Computed values

CrBrI$_2$ (Ama2) / rVV10 (remark: not the ground state) / largest single-site spin moment (m$_{max}$) 2.939 μ_B
Zr$_4$Pt$_4$SnGeSi$_2$ (Pm), -2.4% uniaxial strain parallel to [001] / PET-OMAD-S (machine-learned potential) / cell volume per atom 19.3 Å^3/atom
Sr2Bi2O2S3 (C2/m) / r2SCAN meta-GGA / cell volume per atom 22.9 Å^3/atom
M-YTaO4 (C2/c) / DFT (PBEsol) / minimum Ta–neighbor distance d$_{min}$ 1.871 Å
ZrNi2Ge (P63/mmc), +1.6% biaxial strain in the (0001) plane / DFT-LDA / theoretical electronic band gap 0.00 eV
Nb$_6$WFe (Amm2) / r2SCAN meta-GGA / density of states within about 0.2 eV of the Fermi energy 0.827 states/eV per atom
Ni$_2$CoPb (F$\bar{4}$3m) / AM05 / density of states within about 0.2 eV of the Fermi energy 1.550 states/eV per atom / average Fermi velocity 1.826 10⁵ m/s / near-E$_F$ spin polarization -53.62 % / largest single-site spin moment (m$_{max}$) 0.755 μ_B
CrB$_3$ (R$\bar{3}$m) / SCAN (remark: doubtful: it includes the strain energy of another functional's geometry) / enthalpy of formation -0.23 eV/atom
Ni$_5$PdGe$_3$ (Amm2) / PBEsol+DMFT / maximum long-time d-shell magnetic moment in the paramagnetic phase 0.044 μ_B / max. instantaneous d moment 0.978 μ_B / mass enhancement m*/m 1.249
Mg$_3$LaHf$_2$ (P4/mmm) / revTPSS (remark: doubtful) / density of states within about 0.2 eV of the Fermi energy 1.032 states/eV per atom
H-type lanthanum disilicate (P$\bar{1}$), +1.5% uniaxial strain parallel to [010] / DFT-LDA / theoretical electronic band gap 4.77 eV
Al$_5$SeS$_4$ (Immm), at the lattice parameters of Sc$_5$SeS$_4$ / r2SCAN+SOC / density of states within about 0.2 eV of the Fermi energy 0.404 states/eV per atom
As$_2$SSe$_2$ (C2/m) / DFT-LDA / optical reflectance for 589 nm light 47.76 % / refractive index at 589 nm 4.505 / extinction coefficient k at 589 nm 2.047 / refractive index at 193 nm 1.097 / extinction coefficient k at 193 nm 1.919; vs measured: As2SSe2 (amorphous): refractive index = 2.7 (at 1550 nm)
CH7Ga3O (P-1) / rVV10 / theoretical electronic band gap 2.62 eV
V$_2$GaC MAX phase / HSE12 / theoretical electronic band gap 0.00 eV
alpha-Cd3P2 (P42/nmc) / MACE-MPA-0 (machine-learned potential) / cell volume per atom 24.6 Å^3/atom; vs measured: Cd3P2 (Pn-3m): volume = 22.25 Å³/atom (diffraction)
TiSi3O8 (P2/m), +1% biaxial strain in the (001) plane / DFT-LDA / theoretical E$_g$^dir 1.075 eV
Sc$_4$S$_3$ (Cmmm), (001)-plane biaxial strain: -1.5% / PET-OMat-S (machine-learned potential) / strain energy E$_s$ 4.223 meV per atom / average of the two in-plane principal stresses (tension taken as positive) -2.387 GPa
CePt2Zn3 (P6/mmm) / TASK / net magnetic moment μ 0.17 Bohr magnetons per atom
C$_4$H$_2$N$_2$O$_4$ (P2$_1$/c), at a pressure of 4.5 GPa / HSEsol / theoretical electronic band gap 3.53 eV
BaAuAg (C2/m), -2.25% uniaxial strain parallel to [100] / r2SCAN meta-GGA / density of states within about 0.2 eV of the Fermi energy 0.374 states/eV per atom / strain energy E$_s$ 2.285 meV per atom / uniaxial tensile stress (negative in compression) -1.158 GPa
1T-TiSe2 (P-3m1), at 4 GPa, started as octahedral (1T) / HSE06+D3(BJ) (remark: doubtful: it includes the strain energy of another functional's geometry) / ΔH relative to R$\bar{3}$m -99.93 meV per atom
BaGdS$_2$ (R$\bar{3}$m), (0001)-plane biaxial strain: -2.4% / r2SCAN meta-GGA / density of states within about 0.2 eV of the Fermi energy 0.378 states/eV per atom / average Fermi velocity 6.072 10⁵ m/s / near-E$_F$ spin polarization -7.00 % / largest single-site spin moment (m$_{max}$) 6.801 μ_B
Cd5HgS5Se (Cm) / DFT (PBEsol) / cell volume per atom 25.5 Å^3/atom